Calculated properties

gallium(II) sulfide (GaS) [P6_3mc, No. 186]; PBE0@PBE; calculated bandgap: 2.9 eV [measured: GaS (phase not stated): band gap = 2.5 eV (indirect, bulk)]
AlSb [P4/mmm]; optB88-vdW; calculated bandgap: 0.0 eV [measured: AlSb (phase not stated): band gap = 1.65 eV (77 K, indirect)]
Sc2Sb2SeTe5 [Cm, No. 8]; DFT-LDA; calculated bandgap: 0.2 eV
hexagonal GaInO3, external pressure of 3 GPa; rev-vdW-DF2; calculated bandgap: 1.6 eV [measured: GaInO3 (β-Ga2O3 type, C2/m) at ambient pressure: band gap = 3.3 eV (approximate)]
rock-salt sodium chloride; GW (G0W0 from PBE); calculated bandgap: 7.8 eV [measured: band gap = 8.6 eV (298 K)]
Al2GaInN4 [P3m1, No. 156], ε_[1-100] = +1%, uniaxial; GLLB-SC; calculated bandgap: 2.4 eV
2H-aluminum phosphide, in the GaP lattice; GW (G0W0 from PBE); calculated bandgap: 2.8 eV [measured: unstrained AlP (F-43m): band gap = 2.52 eV]
BaAl2Te4 [I422]; GW (G0W0 from PBE); calculated bandgap: 2.3 eV
NbTaK2O6 [P4mm, No. 99]; GW (G0W0 from PBEsol); calculated bandgap: 2.8 eV [measured: KTa0.5Nb0.5O3 (alloy): band gap = 3.6 eV]
Rb2SnBr6 [Fm-3m], on the lattice of Rb2SnI6; r²SCAN; calculated bandgap: 2.1 eV
TiAg4Se2S2 [P-42_1m, No. 113]; GGA-PBEsol; calculated bandgap: 1.1 eV
ZnSn2O3 [Cmm2, No. 35], external pressure of 9 GPa; PBE+D3(BJ)+U; calculated bandgap: 0.0 eV
shandite-type Pb2Rh3S2; optB88-vdW; calculated bandgap: 0.0 eV
ordered In0.5Sc0.5N [P3m1, No. 156]; B3LYP; calculated bandgap: 2.7 eV
ε-tantalum nitride [P-62m, No. 189], biaxially strained by +1.5% in the (10-10) plane; r²SCAN; calculated bandgap: 0.0 eV [measured: unstrained TaN (ε, hexagonal, P-62m): band gap = 0 eV (a metal, no gap)]
Sn2In3 [Fmmm, No. 69], biaxially strained by +2.4% in the (001) plane; DFT-LDA; calculated bandgap: 0.0 eV
tungsten disulfide (WS2) [P6_3/mmc, No. 194], +2.4% biaxial strain in (0001), no Poisson relaxation; HSE; calculated bandgap: 1.3 eV [measured: unstrained WS2 (2H, P63/mmc): band gap = 1.4 eV (bulk, indirect)]
Al5Ga3Te4Se4, sheet; GLLB-SC; calculated bandgap: 2.1 eV
ScTaCdAs [Pmmn]; r²SCAN; calculated bandgap: 0.0 eV
Ge2Y2Te5 [P-3m1, No. 164]; HSE; calculated bandgap: 1.3 eV
SiGe [R-3m]; GW (G0W0 from PBE); calculated bandgap: 0.9 eV [measured: Si0.5Ge0.5 (alloy, amorphous): optical gap = 1.43 eV (film, hydrogenated a-Si,Ge:H, about 50 at.% Ge, magnetron sputtered, Tauc plot)]
orthorhombic strontium stannate [Pnma, No. 62]; PBE0; calculated bandgap: 3.8 eV [measured: band gap = 3.9 eV (powder, 295 K, UV-Vis-NIR reflectance)]
GaSc2YN4 [I4/mmm, No. 139], biaxially strained by -3% in the (100) plane; DFT-LDA; calculated bandgap: 0.2 eV
SnZrPb2O6 [P4/mmm, No. 123]; GGA-PBEsol; calculated bandgap: 2.3 eV